DFT-r2SCAN run on rhombohedral CuRu₂Sc₄ (space group R3̄m) finished: K0 = 108 GPa
DFT-r2SCAN run on dhcp Sm (remark: metallic, and in good metals electrons carry most of the heat) finished: ratio of bulk to shear moduli (K/G) = 1.77, longitudinal wave speed cL = 2.93 km/s, transverse speed of sound = 1.66 km/s, mean acoustic wave velocity = 1.85 km/s, Debye temperature = 170 K, minimum lattice thermal conductivity = 0.33 W/(m K) [experimental value: Sm (R-3m): longitudinal speed of sound = 2.89 km/s, transverse speed of sound = 1.64 km/s; Sm (rhombohedral, R-3m): Debye temperature = 166 K]
r²SCAN+rVV10 shifted to the HSE06 gap run on orthorhombic Ba₂MnTe₅Zr (space group Cmc2₁) finished: static refractive index n(0) = 3.04, optical permittivity ε_opt = 9.26, 589 nm refractive index = 3.61, double refraction at long wavelengths = 0.278, 589 nm birefringence = 0.535, photon energy hν at the 1 per micron onset of direct absorption = 1.04 eV
DFT-r2SCAN run on cubic InNi₂Zn (space group Fm3̄m) finished: ε2^inter(0.5 eV) = 5.3, ε2^inter(0.75 eV) = 3.9, ε2^inter(1 eV) = 7.0, ε2^inter(1.25 eV) = 11, ε2^inter(1.5 eV) = 11, ε2^inter(2 eV) = 8.8
r²SCAN+U run on monoclinic CaFeLa₂O₆ (space group C2/m) finished: me* along c = 1.7 m₀, electron effective mass along b = 2.0 m₀
r²SCAN+rVV10 run on C6H8ClNO2 (space group P21/c) finished: first-neighbor distance r(H–O) = 0.99 Å, first-neighbor distance r(H–N) = 1.04 Å, first-neighbor distance r(C–H) = 1.08 Å, first-neighbor distance r(C–N) = 1.34 Å, first-neighbor distance r(H–Cl) = 2.03 Å
r²SCAN + spin-orbit coupling run on Sr6CaZr(BO3)6 (space group R-3) finished: valence-band spin splitting = 0.00 meV, valence-band spin-splitting coefficient α = 0.00 eV Å, spin-orbit split-off energy of the conduction band = 0.070 eV, conduction-electron spin splitting = 0.00 meV, spin-splitting strength α in the conduction band = 0.00 eV Å
DFT-r2SCAN run on tetragonal LaSrZn₂ (space group P4/mmm) finished: magnetization M = 0.07 μB/atom
DFT-r2SCAN run on orthorhombic Mo₆Nb₅Sc (space group Immm) finished: σ_abs/V for a small spherical nanoparticle in water at λ = 400–700 nm = 13 μm²/μm³, σ_abs/V for a small spherical nanoparticle in water at λ = 700–1350 nm = 3.5 μm²/μm³
r²SCAN+U run on tetragonal Cu₂NbNdO₈Sr₂ (space group I4/mcm) finished: first-neighbor distance r(Cu–O) = 1.95 Å, first-neighbor distance r(Nb–O) = 1.95 Å, first-neighbor distance r(Nd–O) = 2.47 Å, first-neighbor distance r(Sr–O) = 2.74 Å
DFT-r2SCAN run on monoclinic As₂O₉Te₂ (space group Cc) finished: ⟨q_Bader⟩(As) = 2.84 e, ⟨q_Bader⟩(Te) = 2.56 e, ⟨q_Bader⟩(O) = -1.20 e
DFT-r2SCAN run on V2PtGe (space group P4/mmm) finished: ε1 at 633 nm = 2.0, imaginary relative permittivity (2nk) at 633 nm = 20
r²SCAN+rVV10 run on triclinic C₃₆H₂₆Cl₂N₂O₈ (space group P1̄) finished: volume per atom = 9.8 A^3/atom
DFT-r2SCAN run on tetragonal Ca₂NiRh₄Sb₃ (space group P4̄m2) finished: K0 = 116 GPa
r²SCAN+rVV10 run on C16H32O4 (space group P-1) finished: ratio of bulk to shear moduli (K/G) = 2.02, longitudinal wave speed cL = 3.99 km/s, transverse speed of sound = 2.18 km/s, mean acoustic wave velocity = 2.43 km/s, Debye temperature = 365 K, minimum lattice thermal conductivity = 1.2 W/(m K)
DFT-r2SCAN run on tetragonal Fe₄IrZr₅ (space group P4/mmm) finished: mean Zr Bader volume = 14.4 Å^3, mean Ir Bader volume = 23.2 Å^3, mean Fe Bader volume = 18.5 Å^3
DFT-r2SCAN run on monoclinic Ag₂Au₆Mg (space group C2/m) finished: ρλ figure of merit along the worst transport axis = 10.9 ×10⁻¹⁶ Ω m²
r²SCAN+U run on cubic Np₃O₁₂Rb₄Sr (space group Im3̄m) finished: number of 4p electrons per rubidium atom in filled states = 5.9, occupied Rb 4p band centre relative to the VBM = -8.94 eV, number of 6d electrons per neptunium atom in filled states = 1.7, occupied Np 6d band centre relative to the VBM = -2.91 eV, number of 5f electrons per neptunium atom in filled states = 3.6, occupied Np 5f band centre relative to the VBM = -1.31 eV
r²SCAN shifted to the HSE06 gap run on monoclinic AgO₅TiV (space group C2/c) finished: static refractive index n(0) = 2.32, optical permittivity ε_opt = 5.36, 589 nm refractive index = 2.45, double refraction at long wavelengths = 0.156, 589 nm birefringence = 0.203, constringence = 11
r²SCAN+rVV10 run on monoclinic C₂₄H₁₆N₂ (space group Cm) finished: number of 2p electrons per carbon atom in filled states = 2.8, occupied C 2p band centre relative to the VBM = -4.74 eV, number of 1s electrons per hydrogen atom in filled states = 0.7, occupied H 1s band centre relative to the VBM = -5.77 eV, number of 2p electrons per nitrogen atom in filled states = 3.6, occupied N 2p band centre relative to the VBM = -3.28 eV
r²SCAN+rVV10 run on tetragonal AgCl₆Pb₂ (space group P4₂/mnm) finished: ε2^inter(3 eV) = 0.63, ε2^inter(5 eV) = 4.3
DFT-r2SCAN run on orthorhombic Hf₂PtZn (space group Amm2) finished: density of states at the Fermi energy including spin-orbit interaction = 0.70 per eV per atom, E_coh with spin-orbit coupling = 5.35 eV/atom
DFT-r2SCAN run on monoclinic Ag₂F₄Sr (space group C2/m) finished: K0 = 20 GPa
DFT-r2SCAN run on orthorhombic CrFe₅Rh₆ (space group Immm) finished: ⟨q_Bader⟩(Cr) = 0.89 e, ⟨q_Bader⟩(Fe) = 0.67 e, ⟨q_Bader⟩(Rh) = -0.70 e